HgZnAsI (P3m1) by PBE+D3(BJ) => volume 29.3 A^3/atom
Fe3Co5 (Amm2), (001)-plane biaxial strain: -2.4% by MEAM (force field) => strain energy per atom 13.85 meV atom⁻¹, avg. in-plane stress (+ = tension) -8.235 GPa
MgZnO2 (P-6m2), -1% biaxial strain in the (10-10) plane by DFT-LDA => calculated band gap 1.30 eV [experiment: MgZnO2 (alloy, P63mc): band gap = 4.5 eV (film)]
ordered AlSe0.75S0.25 (P3m1), +1.6% biaxial strain parallel to (0001), zero out-of-plane strain by LDA (VWN) => calculated band gap 1.09 eV
Pb2ZrHfO6 (P4mm) by DFT (PBEsol) => min. optical phonon freq. at Γ (imag. as negative) -73.18 1/cm, average electronic part of the relative permittivity 6.167, isotropically averaged refractive index n(λ → ∞) 2.483, birefringence Δn (n_e − n_o) -0.076
Bi2ScAlO6 (P-6m2) by r2SCAN meta-GGA (remark: doubtful: it includes the strain energy of another functional's geometry) => ΔH_f -2.29 eV/atom
MgGeZnO3 (P3m1) by MACE-MPA-0 (machine-learned potential) => ΔH_f -1.70 eV/atom
CdAgPO4 (Cmcm) by MACE-MPA-0+D3(BJ) (machine-learned potential) => Voigt–Reuss–Hill shear modulus 30.17 GPa, VRH Young's modulus 82.63 GPa, Poisson's ratio (Hill) 0.369, aggregate compressional wave velocity V_P 4.977 km/s, v_t (polycrystal) 2.265 km/s, θ_D from elastic constants 325.7 K
Zn2CrMnF10 (P21/c) by PBE+U => maximum atom-resolved spin moment 3.850 μ_B
AuAlSSe (P3m1) by DFT-LDA => ΔH_f -0.42 eV/atom
HoVGe (Pnma) by DFT (PBE) => lattice constant a 7.144 Å, length of lattice vector b 3.866 Å, unit cell dimension c 8.502 Å
MnRu2Al (I4/mmm), (001)-plane biaxial strain: -3% by PET-OMat-S (machine-learned potential) => strain energy per atom 24.38 meV atom⁻¹, avg. in-plane stress (+ = tension) -10.10 GPa
wurtzite AlN (P63mc), on the lattice of GaN by WC => calculated minimum vertical band gap 3.193 eV [experiment: unstrained AlN (P63mc): band gap = 6.02 eV]
GeSb2S4 (R3m) by r2SCAN+rVV10 => volume 23.2 A^3/atom
K5Sr2Bi3 (I4/mmm) by DFT (PBEsol) => compression modulus 15 GPa
AuGaTe2 (P-3m1) by PET-OMat-S (machine-learned potential) (remark: without LO-TO splitting) => highest-frequency Γ mode without LO–TO splitting 124 1/cm
Cs3SbAsCl9 (P3m1) by TPSS => volume 35.1 A^3/atom
ordered Ta0.5Nb0.5C (P-6m2) by WC (remark: doubtful: it includes the strain energy of another functional's geometry) => ΔH_f -0.49 eV/atom
ScTeCl, isolated sheet, in-plane uniaxial ε = +2.4%, ⊥ shortest lattice translation by DFT-LDA => ionisation energy 7.08 eV
PdGeO2 (R-3m), +1.2% biaxial strain in the (0001) plane by r2SCAN meta-GGA => calculated band gap 0.00 eV
NbWS2Te2 (P3m1) by PBE+D3(BJ) (remark: without LO-TO splitting) => highest-frequency Γ mode without LO–TO splitting 376 1/cm
Y3Sc3AlN7 (R3m) by DFT (PBE) => calculated minimum vertical band gap 0.997 eV
ordered PbS0.5Se0.5, isolated sheet by LAK (remark: doubtful: the k-points may have missed a band edge, or a crossing of bands) => ionisation energy 4.55 eV
MnFe4Pt2Co3 (Pm) by DFT (PBE) => density ρ 11.08 g/cc, average nearest-neighbor distance ⟨d_NN⟩ 2.475 Å, lattice constant a 6.489 Å, length of lattice vector b 2.800 Å, unit cell dimension c 7.017 Å, β (conventional cell) 96.48 degrees